Calculated properties

With PBE, we obtain for Sn2CoSi in Cmce a unit cell dimension a of 16.49 Å, a b lattice parameter of 5.982 Å and a lattice constant c of 5.993 Å.
Calculations on Ba2CaHf3O9 in Amm2 (+1.2% uniaxial strain along [100]) with PBE yield a unit cell dimension a of 4.213 Å, a b lattice parameter of 5.883 Å, a lattice constant c of 17.71 Å, a volumetric mass density of 7.523 g/cc, an average nearest-neighbor distance ⟨d_NN⟩ of 2.206 Å and a shortest Ba nearest-neighbour distance of 2.884 Å.
Calculations on strontium gallium tantalate in I4/m (-1% equibiaxial strain in (001)) with PBE yield a unit cell dimension a of 5.563 Å, a lattice constant c of 8.102 Å, a volumetric mass density of 6.913 g/cc, an average nearest-neighbor distance ⟨d_NN⟩ of 2.119 Å, a shortest O nearest-neighbour distance of 1.985 Å and a longest O–X distance (X = first-shell neighbor) of 2.047 Å. Experiment gives unstrained Sr2GaTaO6 (I4/m) a = 5.575, c = 7.895 Å (298 K, diffraction).
Calculations on Ti3AlC in Pm-3m with PBEsol yield a unit cell dimension a of 4.141 Å, a volumetric mass density of 4.269 g/cc and an average nearest-neighbor distance ⟨d_NN⟩ of 2.242 Å. Experiment gives it a = 4.16 Å (perovskite).
With PBE, we obtain for Sn4Mn6LuGe2 in P6/mmm a unit cell dimension a of 5.330 Å and a lattice constant c of 8.681 Å.
Calculations on ordered Hf0.5Ti0.5O2 in P-4m2 (at a pressure of 6 GPa) with r2SCAN yield a unit cell dimension a of 3.452 Å, a lattice constant c of 5.078 Å, a volumetric mass density of 7.967 g/cc, an average nearest-neighbor distance ⟨d_NN⟩ of 1.972 Å, a shortest Hf nearest-neighbour distance of 1.995 Å and a longest Hf–X distance (X = first-shell neighbor) of 1.995 Å. In the lab, Hf0.5Ti0.5O2 (Pbcn) at ambient pressure shows a density of 7.21 g/cm³.
Calculations on Pt7Si4 in Imm2 (at 2 GPa) with PBEsol yield a unit cell dimension a of 3.725 Å, a b lattice parameter of 11.95 Å, a lattice constant c of 7.114 Å, a volumetric mass density of 15.49 g/cc, an average nearest-neighbor distance ⟨d_NN⟩ of 2.418 Å and a shortest Si nearest-neighbour distance of 2.353 Å.
Calculations on LuAlZrO5 in Amm2 (at 6 GPa) with r2SCAN yield a unit cell dimension a of 10.38 Å, a b lattice parameter of 3.817 Å, a lattice constant c of 10.26 Å, a volumetric mass density of 6.103 g/cc, an average nearest-neighbor distance ⟨d_NN⟩ of 1.963 Å and an average Zr-site bond length (6 nearest neighbors) of 2.104 Å.
With PBEsol, we obtain for InAl5As3P3 in P1 (+2.4% uniaxial deformation along [100]) a unit cell dimension a of 7.063 Å, a b lattice parameter of 6.866 Å, a lattice constant c of 6.919 Å, a volumetric mass density of 3.468 g/cc, an average nearest-neighbor distance ⟨d_NN⟩ of 2.412 Å and a shortest In nearest-neighbour distance of 2.533 Å.
Calculations on Co3Fe9O16 in P-4m2 with PBE+U yield a unit cell dimension a of 6.021 Å and a lattice constant c of 8.573 Å.
Calculations on Na3AsSe4 in P-421c with PBEsol yield a unit cell dimension a of 7.276 Å, a lattice constant c of 7.313 Å, a volumetric mass density of 3.945 g/cc, an average nearest-neighbor distance ⟨d_NN⟩ of 2.583 Å, a shortest Na nearest-neighbour distance of 2.960 Å and a longest Na–X distance (X = first-shell neighbor) of 3.748 Å.
Calculations on CdCuMnO4 in Cmcm with PBE+U yield a unit cell dimension a of 6.011 Å, a b lattice parameter of 9.025 Å and a lattice constant c of 6.659 Å.
Calculations on Co2NiCu2 in Imm2 with PBEsol yield a unit cell dimension a of 2.450 Å, a b lattice parameter of 3.589 Å, a lattice constant c of 12.24 Å, a volumetric mass density of 9.371 g/cc, an average nearest-neighbor distance ⟨d_NN⟩ of 2.429 Å and a shortest Cu nearest-neighbour distance of 2.430 Å.
Calculations on CoMoB in Pnma (+0.5% equibiaxial strain in (010)) with PBE yield a unit cell dimension a of 5.768 Å, a b lattice parameter of 3.224 Å, a lattice constant c of 6.640 Å, a volumetric mass density of 8.913 g/cc, an average nearest-neighbor distance ⟨d_NN⟩ of 2.178 Å and a shortest B nearest-neighbour distance of 2.075 Å. Measurements on CoMoB (Pnma) find a = 5.767, b = 3.251, c = 6.649 Å (diffraction, on the paper's own axes).
With PBE, we obtain for SnHfS4 in Cmmm (-2% equibiaxial strain in (001)) a unit cell dimension a of 8.387 Å, a b lattice parameter of 8.537 Å, a lattice constant c of 3.828 Å, a volumetric mass density of 5.155 g/cc, an average nearest-neighbor distance ⟨d_NN⟩ of 2.525 Å and a shortest Hf nearest-neighbour distance of 2.517 Å.
Calculations on Co4ZrSrGe4 in C2/m (+0.75% equibiaxial strain in (010)) with PBEsol yield a unit cell dimension a of 10.90 Å, a b lattice parameter of 3.874 Å, a lattice constant c of 7.848 Å, a volumetric mass density of 7.561 g/cc, an average nearest-neighbor distance ⟨d_NN⟩ of 2.431 Å and a shortest Ge nearest-neighbour distance of 2.269 Å.